NaNiH3 (Pm-3m): calculated and measured properties

Bulk modulus: calculated: r2SCAN meta-GGA 78.5 GPa | measured: 69.9 GPa (powder, 295 K, in situ synchrotron XRD on decompression)